First-principles data

PBEsol+D3(BJ) predicts that C6H6Se4 in P21 (at 1.5 GPa) has a calculated E_gap of 0.71 eV. PBEsol gives Ca2Pd2Zn in Immm (remark: without LO-TO splitting) an ω_max(Γ) of 212 cm-1. HSE06 predicts that CSi5Sn4 in R3m has a calculated E_gap of 0.00 eV. HSE06 gives Na2PtS2 in Immm (-1.6% uniaxial strain along [010]) a volume of 19.8 Å³ per atom. LDA gives ordered FeW0.5Mo0.5S4 in Imm2 a DOS within ~0.4 eV of EF of 0.366 states/eV per atom, a spin polarisation near the Fermi level of -11.45 % and a maximum local spin moment of 1.200 μ_B. PET-MAD-S 1.6 (machine-learned potential) predicts that BaBiFMg in P4/nmm has a C44 of 24.80 GPa, a Voigt-Reuss-Hill Poisson ratio ν_VRH of 0.256, a longitudinal wave speed cL in a polycrystal of 3.322 km/s, a S-wave velocity of the polycrystalline material of 1.904 km/s and a θD^el of 210.0 K. r2SCAN predicts that AgAlCo in P3m1 has a DOS within ~0.2 eV of EF of 0.514 states/eV per atom, a spin polarisation near the Fermi level of -38.47 % and a maximum local spin moment of 2.088 μ_B. PET-MAD-S 1.6 (machine-learned potential) gives Mo13TaTi2 in P4/mmm a polycrystalline shear modulus in the Voigt-Reuss-Hill approximation of 85.15 GPa, a Young's modulus E in the Hill approximation of 219.8 GPa, a C11 of 316.8 GPa, a C12 of 103.9 GPa, a C13 of 104.8 GPa and a C33 of 316.4 GPa. HSE06 predicts that Pd5SbSc in P4/mmm has a ΔEf of -0.90 eV per atom. PBEsol+DMFT gives CrCuPt6 in Fm-3m (at 6 GPa) a maximum dynamically screened moment of a d shell in the paramagnetic state of 3.283 μ_B and a largest instantaneous d-shell magnetic moment of 3.585 μ_B. r2SCAN gives Ag2AuNi in P4/mmm (at 6 GPa) a calculated E_gap of 0.00 eV. PBEsol predicts that Ba4ZnCuF12 in C2/m has a magnetic moment of 0.06 μ_B/atom. DD-r2SCANH predicts that B2GeMgO6 in R-3 (sheared by +1.5% between the [1-100] and [0001] axes) has a calculated minimum direct band gap of 8.557 eV. r2SCAN gives B2Fe5Pd in Immm (spin polarisation off) a volume of 9.8 Å³ per atom. optB86b-vdW predicts that an ultrathin sheet of MoNbTe4 has a calculated E_gap of 0.00 eV. PET-MAD-S 1.6 (machine-learned potential) gives MoSe4Ti in Cmm2 (remark: doubtful: it includes the strain energy of another functional's geometry) a ΔEf of -0.91 eV per atom. LDA gives S7Sn3TeTi in P3m1 (uniaxially strained by +2.4% along [11-20]) (remark: doubtful: the average over energy may be far from the value at the Fermi level itself, and can even change the other way) a DOS within ~0.4 eV of EF of 0.312 states/eV per atom. GW (G₀W₀@PBEsol) predicts that cubic BaTiO3 in Pm-3m has a calculated minimum direct band gap of 3.261 eV. Experimentally, BaTiO3 (Pm-3m) has a band gap of 3.41 eV (thermal gap from high-temperature equilibrium conductivity (above 600 C), conductivity minimum vs PO2). r2SCAN gives Lu2NiAl4Si2 in I4/mmm a DOS within ~0.2 eV of EF of 0.321 states/eV per atom. HSE06 predicts that La3RuSi in Pm-3m has a ΔEf of -0.25 eV per atom. PBEsol gives Al5IrNiRu3 in P4mm a DOS within ~0.2 eV of EF of 0.512 states/eV per atom, a polycrystalline shear modulus in the Voigt-Reuss-Hill approximation of 115.8 GPa, a Young's modulus E in the Hill approximation of 294.4 GPa, a C11 of 338.0 GPa, a C12 of 157.2 GPa and a C13 of 144.1 GPa. HSE06 predicts that Ga3AlP2SbAs in P1 has a unit-cell edge length a of 7.705 Å, a b-axis lattice constant of 7.716 Å, a lattice constant c of 8.022 Å, a ρ of 4.479 g/cm3, an average distance from each atom to its closest neighbor of 2.410 Å and a minimum first-shell distance around P of 2.356 Å. PBEsol predicts that Pt2Si4Zr3 in C2/m (+1.5% (010) biaxial strain) has a R at 589 nm of 53.17 %, a real part of the complex refractive index at 589 nm of 3.387, an extinction coefficient at 589 nm of 3.112, a real part of the complex refractive index at 193 nm of 1.987 and an extinction coefficient at 193 nm of 2.457. LDA predicts that NaScW2O8 in P-3m1 has a CBM effective mass of 1.07 m0. r2SCAN gives HgSnSTe in P21/m a volume of 27.3 Å³ per atom. GAM predicts that CoIn8Y2 in P4/mmm (in the unit cell of Sc2CoIn8) has a DOS within ~0.4 eV of EF of 0.420 states/eV per atom. r2SCAN+D3(BJ) predicts that Au2Br6Te in R-3 has a polycrystalline shear modulus in the Voigt-Reuss-Hill approximation of 4.91 GPa, a Young's modulus E in the Hill approximation of 13.59 GPa, a C11 of 30.83 GPa, a C12 of 25.20 GPa and a C13 of 11.08 GPa. MACE-MPA-0 (machine-learned potential) predicts that ordered Si0.375Ge0.625 in R3m (+3% (0001) biaxial strain) has a volume of 23.2 Å³ per atom. PBEsol gives CrIr3Ru2 in Amm2 (uniaxially strained by -1.5% along [010]) a volume of 13.2 Å³ per atom. EV93 predicts that Cu4MgP2 in P42/mnm has a calculated E_gap of 0.00 eV. PBEsol predicts that CTi in P63/mmc has a volume of 10.5 Å³ per atom. Experiment gives CTi (Fm-3m) a volume of 10.13 Å³/atom (diffraction). optB88-vdW gives Al5Ru2Ti in Cm a DOS within ~0.2 eV of EF of 0.602 states/eV per atom.